{"compound": "TaFeSi", "space_group": "Pnma", "method": "r²SCAN", "bulk modulus [GPa]": 196}
{"compound": "ZrGe2O6", "space_group": "Pbcn", "method": "r²SCAN", "bulk modulus [GPa]": 231}
{"compound": "Y5Sb4Te", "space_group": "Immm", "method": "r2SCAN+rVV10", "bulk modulus [GPa]": 66}
{"compound": "NbRhGe", "space_group": "Pnma", "method": "r²SCAN", "bulk modulus [GPa]": 221}
{"compound": "Ca4Co3C5", "space_group": "P-1", "method": "r²SCAN", "bulk modulus [GPa]": 82}
{"compound": "Cs6BaCl8", "space_group": "Fm-3m", "method": "r²SCAN", "bulk modulus [GPa]": 12}
{"compound": "Ti2MoPb", "space_group": "Fm-3m", "method": "r²SCAN", "bulk modulus [GPa]": 150}
{"compound": "MgSnAsP", "space_group": "Cc", "method": "r2SCAN+rVV10", "bulk modulus [GPa]": 59}
{"compound": "Sc2ZnS", "space_group": "Cmcm", "method": "r²SCAN", "bulk modulus [GPa]": 92}
{"compound": "Cu2NiSnO4", "space_group": "P2/m", "method": "r²SCAN", "bulk modulus [GPa]": 148}
{"compound": "β′-arsenic tritelluride", "space_group": "P2_1/m", "method": "r2SCAN+rVV10", "bulk modulus [GPa]": 25, "expt.": "As2Te3 (C2/m): bulk modulus = 24 GPa (powder, high-pressure X-ray diffraction)"}
{"compound": "CdTi3N2", "space_group": "P6_3/mmc", "method": "r²SCAN", "bulk modulus [GPa]": 166}
{"compound": "Y3Zr2Sb3", "space_group": "P6_3/mcm", "method": "r2SCAN+rVV10", "bulk modulus [GPa]": 89}
{"compound": "silinaite (NaLiSi2O5·2H2O)", "method": "r²SCAN", "bulk modulus [GPa]": 53}
{"compound": "AgOF", "space_group": "P-1", "method": "r²SCAN", "bulk modulus [GPa]": 30}
{"compound": "CoTi2O2(PO4)2", "space_group": "P2_1/c", "method": "r2SCAN+U", "bulk modulus [GPa]": 105}